First-principles data

ZrPtGe (Pnma) by DFT-PBE => average volume per atom 17.4 A^3/atom [lab value: volume = 16.91 Å³/atom (295 K, diffraction)]
Na2V3O5 (Cm) by r2SCAN+U => average volume per atom 10.4 A^3/atom
Cs$_{4}$Sb$_{2}$I$_{3}$Cl$_{9}$ (Cm) by HSEsol => average volume per atom 36.0 A^3/atom
NaLiLu2Te4 (R-3m) by r2SCAN+rVV10 => average volume per atom 28.7 A^3/atom
β-VAg$_{3}$O$_{4}$ by DFT (r2SCAN) => average volume per atom 15.2 A^3/atom [lab value: VAg3O4 (C2/c): volume = 14.58 Å³/atom (100 K, diffraction)]
Cr$_{2}$Cs$_{3}$F$_{12}$ (Cm) by r2SCAN+U => average volume per atom 20.8 A^3/atom
Hg$_{3}$Te$_{2}$Br$_{2}$ (I2$_{1}$3) by DFT-PBE => average volume per atom 34.9 A^3/atom [lab value: volume = 31.01 Å³/atom (diffraction)]
LiKF$_{2}$ (Cmce) by r2SCAN+rVV10 => average volume per atom 14.0 A^3/atom
Fe$_{4}$Sr$_{2}$O$_{7}$N (Cc) by DFT (r2SCAN) => average volume per atom 14.0 A^3/atom
Bi$_{4}$Ge$_{5}$Te$_{11}$ (R-3m) by r2SCAN+D4 => average volume per atom 30.8 A^3/atom
TlAsTe2 (I41md) by r2SCAN+rVV10 => average volume per atom 30.7 A^3/atom
hexagonal Li$_{2}$O$_{2}$ (P6$_{3}$/mmc) by DFT (r2SCAN) => average volume per atom 8.0 A^3/atom [lab value: volume = 8.47 Å³/atom (diffraction)]
RuNi$_{2}$Ta$_{2}$ (I4/mmm) by DFT (r2SCAN) => average volume per atom 14.0 A^3/atom
BaCd2As2 (Pnma) by DFT-PBE => average volume per atom 28.0 A^3/atom
V$_{5}$O$_{6}$ (P-1) by r2SCAN+U => average volume per atom 10.3 A^3/atom
GaAl2BC (P63/mmc) by DFT (r2SCAN) => average volume per atom 12.3 A^3/atom
AgBaF4 (I4/mcm) by DFT-PBE => average volume per atom 18.4 A^3/atom
LiHS·H2O (Pmn21) by optB86b-vdW => average volume per atom 12.3 A^3/atom
MnBeLi$_{3}$N$_{4}$ (P-42m) by DFT-PBE => average volume per atom 10.8 A^3/atom
AgWF7 (R3, no. 146) by r2SCAN+rVV10 => average volume per atom 12.3 A^3/atom
Tc$_{7}$MoLi$_{9}$O$_{32}$ (Amm2) by DFT (r2SCAN) => average volume per atom 13.0 A^3/atom
LiLu2PS2 (P-3m1) by r2SCAN+rVV10 => average volume per atom 19.8 A^3/atom
TcFe$_{2}$O$_{3}$Cl$_{4}$ (Immm) by r2SCAN+U+rVV10 => average volume per atom 17.3 A^3/atom
BiCs$_{4}$Cl (P4/mmm) by r2SCAN+rVV10 => average volume per atom 54.7 A^3/atom
K2NiVBr6 (P21/c) by r2SCAN+U => average volume per atom 27.5 A^3/atom
orthorhombic NaOH by r2SCAN+D3 => average volume per atom 10.1 A^3/atom [lab value: NaOH (P21/m): volume = 10.98 Å³/atom (diffraction)]
TlBr (P2$_{1}$2$_{1}$2$_{1}$) by r2SCAN+rVV10 => average volume per atom 32.8 A^3/atom [lab value: TlBr (Pm-3m): volume = 31.52 Å³/atom (diffraction)]
CrGeO$_{4}$ (I4$_{1}$md) by r2SCAN+rVV10 => average volume per atom 9.3 A^3/atom
Cr$_{4}$Zr$_{3}$Ge$_{4}$ (I4/mmm) by DFT (r2SCAN) => average volume per atom 16.9 A^3/atom
K2Cd3Te4 (Ibam) by r2SCAN+rVV10 => average volume per atom 34.8 A^3/atom
P$_{2}$O$_{2}$Cl$_{8}$ (P-1) by r2SCAN+D4 => average volume per atom 26.2 A^3/atom
BePtSi (F-43m) by DFT (r2SCAN) => average volume per atom 14.3 A^3/atom